compound, space group, system, method, remark, result, measured
BiAlO₃ (bismuth aluminum oxide), "I4/mcm, #140", -, HSE06, -, computed band gap 2.63 eV, -
Co-Fe compound CoFe, "Pmm2, #25", -1% biaxial strain in the (001) plane, MACE-MPA-0 (machine-learned potential), -, volume per atom 11.5 Å^3/atom, unstrained CoFe (Pm-3m): volume 11.66 Å³/atom (diffraction)
ordered Sn₀.₂₅Si₀.₂₅Ge₀.₅, "R3m, #160", -, HSE06, -, computed band gap 0.00 eV, -
FeNiCl₄ (iron nickel chloride), "Cmmm, #65", -, HSEsol, -, maximum spin magnetic moment on a single atom 3.564 μ_B, -
ordered CuTe₀.₅Se₀.₅, "P6̄m2, #187", -3% biaxial strain in the (0001) plane, PBE, without LO-TO splitting, top zone-centre optical mode 153 cm⁻¹, -
Y4As2O3, P-6m2, -, MACE-MPA-0+D3(BJ) (machine-learned potential), without LO-TO splitting, top zone-centre optical mode 495 cm⁻¹, -
TiSn₂S₃Se₃, "P3m1, #156", -, PBE+D3(BJ), -, lattice parameter a 3.657 Å; c lattice constant 17.53 Å; mass per unit volume 5.057 g/cm^3; mean nearest-neighbour distance 2.577 Å; shortest bond length from S to its first coordination sphere 2.446 Å; distance from sulfur to the furthest atom in its first coordination sphere 2.585 Å, -
ordered Ga₀.₅Al₀.₅Bi, "P3m1, #156", -1.6% uniaxial strain along [0001], PBEsol, "doubtful: the k-mesh, or the interpolation on it, may be too coarse", density of states within about 0.2 eV of the Fermi energy 0.044 states/eV per atom, -
ordered Zn₀.₅Cd₀.₅Se₀.₅Te₀.₅, "Pmm2, #25", -, PBE+D4, -, mh* (harmonic average over directions) 0.160 mₑ, -
Mg₄N (magnesium nitride), "Pm3̄m, #221", -, PET-OMat-S (machine-learned potential), -, enthalpy of formation -0.20 eV per atom, -
Sr₂VP₂O₉, "Cc, #9", -, PBE+U, -, maximum spin magnetic moment on a single atom 1.060 μ_B, -
WVO4, Cmmm, +2.4% uniaxial strain along [100], PBE, -, lattice parameter a 6.804 Å; cell length b 6.857 Å; c lattice constant 2.834 Å; mass per unit volume 7.505 g/cm^3; mean nearest-neighbour distance 1.977 Å; shortest bond length from V to its first coordination sphere 1.986 Å, -